DFT results

tetragonal Ba3TiO5 (I4/mcm, no. 140) by GGA-PBE => formation energy -2.91 eV/atom
triclinic Ti2NbBr6 (P-1, no. 2) by r2SCAN+rVV10 => formation energy -1.21 eV/atom
orthorhombic LiNiMnO4 (Imma, no. 74) by r2SCAN+U => formation energy -1.71 eV/atom
rhombohedral Ba3La4O9 (R3, no. 146) by r²SCAN => formation energy -3.29 eV/atom
orthorhombic NaPd2B2 (Fddd, no. 70) by GGA-PBE => formation energy 0.01 eV/atom
cubic perovskite SrSiO3 by r²SCAN => formation energy -2.99 eV/atom [expt.: SrSiO3 (C2/c): formation enthalpy = -1601 kJ/mol (298 K)]
tetragonal AlMoO(PO4)2 (P4/ncc, no. 130) by r2SCAN+U => formation energy -2.59 eV/atom
TiAl3-type HfGa3 by GGA-PBE => formation energy -0.38 eV/atom [expt.: formation enthalpy = -169 kJ/mol, or -0.439 eV per atom (give or take 0.028, by direct synthesis calorimetry)]
monoclinic AlSeI (P21/m, no. 11) by r2SCAN+rVV10 => formation energy -0.88 eV/atom
perovskite CuSeO3 (Pnma, no. 62) by r²SCAN => formation energy -0.77 eV/atom [expt.: CuSeO3 (orthorhombic, Pbca): formation enthalpy = -0.8944 eV/atom (298 K)]
monoclinic Y2C2As (C2/m, no. 12) by r²SCAN => formation energy -0.90 eV/atom
orthorhombic K4MoO4(SO4) (F222, no. 22) by r²SCAN => formation energy -2.13 eV/atom
cubic Rb2NaAgF6 (Fm-3m, no. 225) by r²SCAN => formation energy -2.37 eV/atom
hexagonal Zr4Al3 (P6/mmm, no. 191) by r²SCAN => formation energy -0.51 eV/atom
Zr4TiBi3 (Cmcm) by GGA-PBE => formation energy -0.26 eV/atom
LiPdVO4 (Imma) by r2SCAN+U => formation energy -1.82 eV/atom